Simulation summary

SiC (Amm2) by HSE06@PBE -> theoretical Eg (direct) 1.108 eV [experimental value: SiC (3C, F-43m): smallest direct gap = 5.8 eV (X5v-X1c critical point transition, assigned with band calculation, reflectivity)]
KLaZr2O6 (No. 25), at 2 GPa by r²SCAN -> theoretical Eg (direct) 4.002 eV
HfSnGeSiO8 (No. 3) by HSE -> theoretical Eg (direct) 4.194 eV
HfZr2O6 (No. 71) by GGA-PBE -> theoretical Eg (direct) 3.614 eV
Ge2SSe (Pmn21) by GW (G0W0 from PBE) -> theoretical Eg (direct) 1.425 eV [experimental value: Ge2SSe (alloy, Pnma): smallest direct gap = 1.38 eV (polarised absorption and photoreflectance)]
GaAlSeO6 (No. 113) by GGA-PBE -> theoretical Eg (direct) 0.554 eV
ordered CdSe0.25Te0.75 (No. 156), -2% biaxial strain in the (0001) plane by GGA-PBE -> theoretical Eg (direct) 0.269 eV
chalcopyrite silver gallium telluride by HSE06@PBE -> theoretical Eg (direct) 0.923 eV [experimental value: band gap = 1.15 eV]
Mg4SeTe3 (I-42m) by HSE06@PBE -> theoretical Eg (direct) 3.030 eV
barium orthoplumbate (No. 55) by PBE0@PBE -> theoretical Eg (direct) 3.599 eV
ScSi2NbO8 (No. 119), -1.2% biaxial strain in the (110) plane by GGA-PBEsol -> theoretical Eg (direct) 3.189 eV
Ge2Sb2SeTe4 (No. 8), +0.8% biaxial strain in the (001) plane by rev-vdW-DF2 (remark: doubtful: the gap is so narrow that the bands may be crossed or inverted) -> theoretical Eg (direct) 0.080 eV [experimental value: Ge2Sb2SeTe4 (alloy, R-3m): band gap = 0.59 eV (film, FTIR reflectance and ellipsometry)]
CuPt-ordered In0.5Ga0.5P by PBE+D3(BJ) -> theoretical Eg (direct) 0.561 eV [experimental value: band gap = 1.85 eV (CuPt-ordered, 298 K, ordered alloy, smallest gap observed)]
GaAl2As3 (No. 119), -1% biaxial strain in the (001) plane by HSE06@PBE -> theoretical Eg (direct) 1.895 eV
RbAgBi2O4 (No. 5), on the lattice of RbKBi2O4 by GGA-PBE -> theoretical Eg (direct) 1.414 eV
chalcopyrite silver gallium sulfide (No. 122), +1% biaxial strain in the (001) plane by MS2 -> theoretical Eg (direct) 1.222 eV [experimental value: unstrained AgGaS2 (I-42d): band gap = 2.67 eV]
ordered Sn0.5Ge0.5O2 (No. 65) by r²SCAN -> theoretical Eg (direct) 1.768 eV
Pb3S2Se (No. 12), +1.5% shear strain between [001] and [010] by WC -> theoretical Eg (direct) 0.401 eV
cubic perovskite potassium zinc fluoride (No. 221), -1.6% uniaxial strain along [001] by GW (G0W0 from PBE) -> theoretical Eg (direct) 8.492 eV
NbMnCoAl (No. 216), -1.5% biaxial strain in the (001) plane, other dimensions held by PBEsol0 (remark: doubtful: the step to a band edge, which was taken from another method's bands, may not hold here) -> theoretical Eg (direct) 1.835 eV
tantalum pentoxide (No. 139) by HSE06@PBE -> theoretical Eg (direct) 3.476 eV [experimental value: Ta2O5 (Amm2): band gap = 4.0 eV (powder, diffuse reflectance)]
sodium orthoantimonate (No. 218) by GGA-PBE -> theoretical Eg (direct) 2.464 eV
ordered LiTa0.5Nb0.5O3 (No. 148) by mBJ -> theoretical Eg (direct) 3.982 eV
ordered In0.25Ga0.25Al0.5N (No. 111) by PBE0 -> theoretical Eg (direct) 3.836 eV
ZrSi2O6 (No. 5), +2% uniaxial strain along [100], other dimensions held by GLLB-SC -> theoretical Eg (direct) 8.933 eV
ScZnAlC2 (No. 115), at 8 GPa by HSE -> theoretical Eg (direct) 1.377 eV
antifluorite distrontium silicide by HSE -> theoretical Eg (direct) 0.778 eV
orthorhombic sodium hydroxide by GGA-PBE -> theoretical Eg (direct) 2.851 eV
TiSiC2 (No. 186) by DFT-LDA -> theoretical Eg (direct) 0.961 eV
GaSc5N6 (No. 187) by r²SCAN -> theoretical Eg (direct) 1.926 eV
Si3Ge2Sn (No. 44) by B3PW91 -> theoretical Eg (direct) 1.169 eV
Li2TaAsO6 (R-3) by r²SCANh -> theoretical Eg (direct) 4.414 eV